[r2SCAN+rVV10] Cd4SiAs4 (P-421c): volume = 23 Å³/atom
[r2SCAN+rVV10] ordered Ga0.5Al0.5SiAs (Pmn21): volume = 22 Å³/atom
[r2SCAN+rVV10] HgTe5 (P3221): volume = 33 Å³/atom
[DFT (PBEsol)] LiMg6Ga3 (P63mc): volume = 20 Å³/atom
[r2SCAN+U] Zn2MnO3 (Cc): volume = 12 Å³/atom
[r2SCAN+U] LiCo4GaO8 (P213): volume = 9 Å³/atom
[r2SCAN meta-GGA] C40 NbGe2: volume = 16 Å³/atom
[optB86b-vdW] InCl (Fm-3m): volume = 32 Å³/atom [observed: InCl (P213): volume = 29.56 Å³/atom (diffraction)]
[HSE06+D3] AlS (R3m): volume = 21 Å³/atom
[r2SCAN meta-GGA] YScSbSe (R3m): volume = 25 Å³/atom
[r2SCAN+rVV10] Hg2SiSe4 (I-42m): volume = 27 Å³/atom
[r2SCAN meta-GGA] ordered RbTa0.5Nb0.5O3 (R3m): volume = 13 Å³/atom
[r2SCAN meta-GGA] C14 CaMg2: volume = 28 Å³/atom [observed: volume = 28.62 Å³/atom (diffraction)]
[r2SCAN meta-GGA] Ba4CrHfMo2O12 (R-3m): volume = 13 Å³/atom
[HSE06 hybrid DFT] BeGa2GeN4 (Pmn21): volume = 10 Å³/atom
[r2SCAN+rVV10] Ag2Mo3Te6 (P-31m): volume = 24 Å³/atom
[r2SCAN meta-GGA] NbCu7 (Fm-3m): volume = 13 Å³/atom
[r2SCAN+rVV10] Zn4As8O7 (P3): volume = 20 Å³/atom
[DFT (PBEsol)] MgHg2 (I4/mmm): volume = 21 Å³/atom [observed: volume = 21.60 Å³/atom (diffraction)]
[r2SCAN meta-GGA] ordered Ga0.5Al0.5I2 (C2/c): volume = 43 Å³/atom
[HSE06 hybrid DFT] CeCdN2 (P3m1): volume = 16 Å³/atom
[r2SCAN+rVV10] CsTiO(NO3)3 (P21): volume = 15 Å³/atom
[r2SCAN meta-GGA] In8Pb2Sn (I4/mmm): volume = 27 Å³/atom
[r2SCAN meta-GGA] Li2BaMo2O8 (C2/c): volume = 16 Å³/atom
[r2SCAN meta-GGA] melilite-type Y2Be2SiO7: volume = 11 Å³/atom [observed: volume = 10.50 Å³/atom (diffraction)]
[r2SCAN meta-GGA] Mg2OSe (Pmmn): volume = 15 Å³/atom
[r2SCAN meta-GGA] Ti4V4Fe15Si9 (R3m): volume = 11 Å³/atom
[r2SCAN meta-GGA] AlRhO3 (P63/mmc): volume = 10 Å³/atom
[r2SCAN meta-GGA] Fe3Zn (Pm-3m): volume = 12 Å³/atom
[r2SCAN+rVV10] Na2MgSiS4 (Pc): volume = 22 Å³/atom
[DFT (PBEsol)] TaNb2N4 (P4/mmm): volume = 11 Å³/atom
[r2SCAN+rVV10] As2Se3 (Pnma): volume = 25 Å³/atom [observed: As2Se3 (P21/c): volume = 25.93 Å³/atom (diffraction)]